Calculated properties

Task: estimate the DFT-PBE result for YSc₃Al₂N₆ in P3m1 (P3m1 site ordering, fraction of unlike pairs = 25%).
Answer: energy relative to the P3m1 order with 17% unlike pairs 1.416 meV/atom

Q: What does r2SCAN+D3(BJ) give for AlBSb2 in P-6m2?
A: The density of states within about 0.4 eV of the Fermi level is 0.403 states/eV per atom.

Task: estimate the DFT-HSE06 result for a sheet of Ge2MoCrTe6.
Answer: magnetic moment 0.6 μB per atom

Task: estimate the GFN1-xTB (tight binding) result for ordered GaP₀.₆As₀.₄ in R3m.
Answer: elastic constant C44 31.32 GPa, Poisson's ratio (Hill average) 0.267, Vickers hardness (empirical estimate) 5.311 GPa, longitudinal speed of sound in a polycrystal 5.098 km/s, transverse speed of sound in a polycrystal 2.873 km/s and elastic Debye temperature 334.4 K

Task: estimate the MEAM (force field) result for AlN in P6₃/mmc (-0.75% strain applied along the [112̄0] axis) (remark: without LO-TO splitting).
Answer: highest zone-center phonon 722 cm⁻¹
As measured, AlN (F-43m) has a highest zone-centre phonon of 646 cm⁻¹ (film, infrared spectroscopic ellipsometry).

Q: What does PBE+U give for HoEuReB₂ in Pnma?
A: The volume is 19 Å³ per atom.

Task: estimate the PET-MAD-S 1.6+D3(BJ) (machine-learned potential) result for Al₃PAsSb in Imm2.
Answer: elastic Debye temperature 369.1 K

Q: What does DFT-PBE give for MnP-type WP in Pnma (at 3 GPa)?
A: The density of states within about 0.2 eV of the Fermi level is 0.408 states/eV per atom.

Task: estimate the HSE06@PBE result for ZrGeO₄ in Pmn2₁ ((100) biaxial strain, ε = +1.5%).
Answer: calculated band gap 3.6 eV

Q: What does PBE+D3(BJ) give for SiGe3N4O2 in P1 (-1.6% uniaxial strain along [010])?
A: The electron effective mass is 0.39 electron masses.

Q: What does MACE-MPA-0 (machine-learned potential) give for CuAlO₂ in P4mm (remark: without LO-TO splitting)?
A: The highest zone-center phonon is 719 cm⁻¹.
As measured, CuAlO2 (delafossite, R-3m) has a highest zone-centre phonon of 767 cm⁻¹ (powder, Raman spectroscopy).

Q: What does DFT-PBEsol give for La₂TiFeO₆ in R3̄?
A: The magnetic moment is 0.4 μB per atom.